DFT results

In2S3 [R-3c], +1.5% shear strain between [0001] and [1-100] by DD-r²SCANH → calculated electronic band gap 1.77 eV [observed: unstrained In2S3 (β, I41/amd): band gap = 2.0 eV]
Mg2CaP2 [P-3m1] by hybrid DFT (HSE06) → calculated electronic band gap 2.11 eV
Cd4HgTe5 [I-4m2] by DFT (PBEsol) → me* 0.03 mₑ
GaIn3P3Sb [R3m] by DFT (PBEsol) (remark: doubtful: the gap is so narrow that the bands may be crossed or inverted) → calculated electronic band gap 0.02 eV
AlIr2HfY [I-4m2], fixed YTiIr2Al cell by DFT (r2SCAN) (remark: without LO-TO splitting) → highest-frequency Γ mode without LO–TO splitting 363 cm^-1
OsB [I4_1md] by BEEF-vdW → basal-plane ρλ 9.649 10⁻¹⁶ Ω m², (ρλ)_c 8.780 10⁻¹⁶ Ω m²
ZnCu2GeTeSe3 [Cm] by DFT (PBEsol) → ΔHf -0.27 eV atom⁻¹
Zr2Pt3In2 [R-3m] by SevenNet-l3i5 (machine-learned potential) (remark: without LO-TO splitting) → highest-frequency Γ mode without LO–TO splitting 172 cm^-1
Ga2AgLiTe4 [I-4] by DFT (r2SCAN) (remark: without LO-TO splitting) → highest-frequency Γ mode without LO–TO splitting 314 cm^-1
Sr2SiO4 [I4/mmm] by TM → mh* (harmonic average over directions) 1.168 mₑ
Al3N2P [I-4m2] by HISS → elastic stiffness c33 192.7 GPa, elastic stiffness c44 117.2 GPa, Poisson's ratio from the Hill-averaged bulk and shear moduli 0.269, HV (empirical estimate) 13.39 GPa, polycrystalline longitudinal elastic wave velocity vl 9.700 km/s, polycrystalline shear wave velocity 5.450 km/s
TaGe2 [Fddd] by r²SCAN+SOC → average DOS within approximately ±0.2 eV of the Fermi level 0.301 states/eV per atom
Ga5N3Sb2 [R3m] by hybrid DFT (HSE06) → calculated electronic band gap 0.00 eV
GaAlTa8Ge2 [P422], ε_biax = +1.2% in the (001) plane by DFT (LDA) → average DOS within approximately ±0.4 eV of the Fermi level 0.625 states/eV per atom
Pd5Ti3 [P4/mmm], ε_biax = +0.8% in the (110) plane by HSE12s (remark: doubtful: the k-mesh, or the interpolation on it, may be too coarse) → average DOS within approximately ±0.2 eV of the Fermi level 0.440 states/eV per atom
Al3Ti6CN2 [C2/m] by AM05 → ΔHf -1.13 eV atom⁻¹
FeCo2In4 [I4/mmm] by DFT (PBEsol) (remark: doubtful) → compression modulus 112 GPa
Cu6Sc3In2Mg [Immm] by DFT (r2SCAN) → average distance between In and its 8 nearest neighbours 2.784 Å
IrKS2 [R3m] by DFT (r2SCAN) → average volume per atom 20.2 Å3/atom
Ag3Al [Imm2] by hybrid DFT (HSE06) → ΔHf -0.06 eV atom⁻¹
NiMo [Pmma], fixed MoPt cell by DFT (PBEsol) → softest optical mode frequency at q = 0 (negative if unstable) 39.09 cm^-1
Zn4Si3GeN8 [P1], at 6 GPa by DFT (PBEsol) → softest optical mode frequency at q = 0 (negative if unstable) 136.7 cm^-1, mean clamped-ion dielectric constant 5.308, long-wavelength refractive index n∞ averaged over polarisation directions 2.304
HfIrCu [Cmcm] by rVV10 → average DOS within approximately ±0.2 eV of the Fermi level 0.555 states/eV per atom
Cu4AlSn [F-43m] by SCAN (remark: doubtful: it includes the strain energy of another functional's geometry) → ΔHf -0.04 eV atom⁻¹
Ta2ZrC [Cmmm], ε_biax = -1% in the (001) plane by HISS → average DOS within approximately ±0.2 eV of the Fermi level 0.412 states/eV per atom, ⟨vF⟩ 5.133 10⁵ m/s, E_strained − E_unstrained 5.109 meV/atom, average in-plane stress (σxx + σyy)/2 (tensile > 0) -5.159 GPa
Pb5Si2C [Cmm2] by DFT (PBEsol) → average volume per atom 25.9 Å3/atom
Al2TeSe4 [I4/m], ε_biax = +1% in the (001) plane by DFT (r2SCAN) (remark: without LO-TO splitting) → highest-frequency Γ mode without LO–TO splitting 420 cm^-1
roquesite (InCuS2) by DFT (PBEsol) → softest optical mode frequency at q = 0 (negative if unstable) 72.39 cm^-1, average lattice thermal conductivity at room temperature 11.52 W/m·K, in-plane (⊥ c) lattice thermal conductivity at room temperature 11.45 W/m·K, c-axis κ_lat at room temperature 11.65 W/m·K, κl,avg (300 K, no isotope scattering) 11.58 W/m·K [observed: thermal conductivity = 0.037 W/(cm K) (chalcopyrite)]
monoclinic LiMnO2 [C2/m] by DFT (PBEsol) (remark: not the ground state; without LO-TO splitting) → highest-frequency Γ mode without LO–TO splitting 606 cm^-1 [observed: LiMnO2 (Pmmn): highest zone-centre phonon = 657 cm⁻¹ (powder, Raman)]
Cd3Zn2Se4Te [Cm], at 6 GPa by DFT (PBEsol) → softest optical mode frequency at q = 0 (negative if unstable) 23.37 cm^-1
InCu2LaO4 [P-3m1], ε_biax = +1.5% in the (0001) plane by hybrid DFT (HSE06) → calculated electronic band gap 1.51 eV
HgCdS2 [P3m1] by DFT (PBEsol) (remark: doubtful: the gap is so narrow that the bands may be crossed or inverted) → calculated electronic band gap 0.13 eV